Simulation summary

Task: estimate the DFT-HSE06 result for rock salt TlBr in #225.
Answer: calculated minimum vertical gap between the valence and conduction bands 2.69 eV
Experiment gives TlBr (Pm-3m) a smallest direct gap of 3.05 eV (optical).

Task: estimate the DFT-HSE06 result for TaO2F in Pc.
Answer: calculated minimum vertical gap between the valence and conduction bands 5.68 eV
Measurements on TaO2F (perovskite-type with empty A site, Pm-3m) find a band gap of 4.1 eV (powder, diffuse reflectance).

Task: estimate the DFT-HSE06 result for PbPtF4 in I4/mcm.
Answer: calculated minimum vertical gap between the valence and conduction bands 3.67 eV and ρ 8.15 g cm⁻³

Q: What does r2SCAN+U give for rhombohedral Cs$_{2}$NaCeF$_{6}$ in #166?
A: The calculated minimum vertical gap between the valence and conduction bands is 2.33 eV.

Task: estimate the DFT-HSE06 result for SrBeGe2S6 in I4/mcm.
Answer: calculated minimum vertical gap between the valence and conduction bands 1.95 eV

Task: estimate the DFT-HSE06 result for cubic KNaS in #215.
Answer: calculated minimum vertical gap between the valence and conduction bands 3.48 eV

Task: estimate the DFT-HSE06 result for K2AgBSe4 in P-1.
Answer: calculated minimum vertical gap between the valence and conduction bands 2.19 eV

Q: What does r2SCANh give for tetragonal CaWO$_{4}$ in #88?
A: The calculated minimum vertical gap between the valence and conduction bands is 5.53 eV, the ρ is 6.17 g cm⁻³ and the formation energy with respect to competing phases is -138 meV/atom.
Experimentally, it has a density of 6.116 g/cm³ (scheelite).

Task: estimate the DFT-HSE06 result for As2O3 in C2.
Answer: calculated minimum vertical gap between the valence and conduction bands 5.21 eV
Measurements on As2O3 (monoclinic, P21/c) find a band gap of 4.0 eV.

Q: What does DFT-HSE06 give for rhombohedral SrBi$_{2}$Te$_{4}$ in #166?
A: The calculated minimum vertical gap between the valence and conduction bands is 1.31 eV.

Task: estimate the DFT-HSE06 result for trigonal Rb$_{2}$BaS$_{2}$ in #164.
Answer: calculated minimum vertical gap between the valence and conduction bands 3.48 eV

Q: What does DFT-HSE06 give for SiH2Cl2 in Pbcn?
A: The calculated minimum vertical gap between the valence and conduction bands is 7.03 eV.

Q: What does DFT-PBE give for trigonal YCdSbTe in #156?
A: The calculated minimum vertical gap between the valence and conduction bands is 1.09 eV.

Q: What does r2SCAN0 give for layered perovskite K$_{2}$MgF$_{4}$?
A: The calculated minimum vertical gap between the valence and conduction bands is 10.33 eV, the ρ is 2.93 g cm⁻³ and the formation energy with respect to competing phases is -3 meV/atom.
Measurements on K2MgF4 (I4/mmm) find a density of 2.88 g/cm³ (pycnometry).

Q: What does DFT-r2SCAN give for trigonal CuMn$_{2}$F$_{6}$ in #150?
A: The calculated minimum vertical gap between the valence and conduction bands is 0.28 eV.

Q: What does DFT-HSE06 give for CsRbPdI4 in I-4m2?
A: The calculated minimum vertical gap between the valence and conduction bands is 2.28 eV.